First-principles data

orthorhombic AsB4PSb2 [Pmm2], at p = 2 GPa by B3PW91 → calculated smallest direct gap 1.407 eV
trigonal HfSSe [P3m1], at p = 1 GPa by r2SCANh → calculated smallest direct gap 1.914 eV
rhombohedral AlB4N3P2 [R3m], (0001)-plane biaxial strain: -2% by LAK → calculated smallest direct gap 1.659 eV
Ag2HgGeSSe3 [Cm], -0.5% biaxial strain in the (001) plane by HSE → calculated smallest direct gap 0.788 eV
monoclinic CaSe2SnSr2Te2 [P2/m], shear strain of +1.2% between the [001] and [010] directions by HSE → calculated smallest direct gap 2.325 eV
rhombohedral BiCl6InNa2 [R3] by HSE → calculated smallest direct gap 3.891 eV
cubic CaSiSr [F-43m] by r²SCAN → calculated smallest direct gap 0.656 eV
triclinic Al2BaSe6Si [P1] by evGW0@PBEsol → calculated smallest direct gap 3.756 eV
NaCl-type MgTe, (111)-plane biaxial strain: +1.5% by M06-SX → calculated smallest direct gap 3.029 eV; vs experiment: unstrained MgTe (F-43m): band gap = 3.5 eV (quoted in the Experimental column of Table 1)
MgZn2S3 [I-4m2], +0.75% shear strain between [001] and [110] by HSE → calculated smallest direct gap 3.664 eV
Al4P3As [Amm2] by SCAN0 → calculated smallest direct gap 3.021 eV
tetragonal Cl2FRb [P4/mmm] by BEEF-vdW → calculated smallest direct gap 2.487 eV
rhombohedral InLuO6Zn3 [R3m] by r2SCAN+D3(BJ)-ATM → calculated smallest direct gap 1.568 eV
rhombohedral ordered Cd0.4Zn0.6S0.6Se0.4 [R3m] by M08-SO → calculated smallest direct gap 3.477 eV
rhombohedral ordered Mg0.8Zn0.2S [R-3m] by r2SCAN50 → calculated smallest direct gap 6.099 eV
Na2GeN2 [I4/mmm], -1.5% biaxial strain in the (100) plane by GLLB-SC → calculated smallest direct gap 2.168 eV
InGa2AlSb4 [Cm] by DD-r2SCANH → calculated smallest direct gap 0.885 eV
MgS [P63mc] by HSE → calculated smallest direct gap 4.531 eV
rhombohedral ordered Hf0.25Zr0.75F2 [R3m] by HSE06+D3 → calculated smallest direct gap 2.617 eV
Zr2N2O [I4/mmm], +1.6% biaxial strain in the (001) plane by HSE → calculated smallest direct gap 2.856 eV
CdMg2SeTe2 [C222], on the lattice of CdMg2STe2 by HSE → calculated smallest direct gap 1.757 eV
hexagonal MoN2Zn [P63/mmc], (0001)-plane biaxial strain: +1% by HSE → calculated smallest direct gap 2.357 eV
tetragonal ordered Hg0.5Zn0.5Se [P-4m2], at p = 3 GPa by TASK → calculated smallest direct gap 1.165 eV
trigonal Al4AsB2P5 [P3m1] by GGA-PBEsol → calculated smallest direct gap 0.634 eV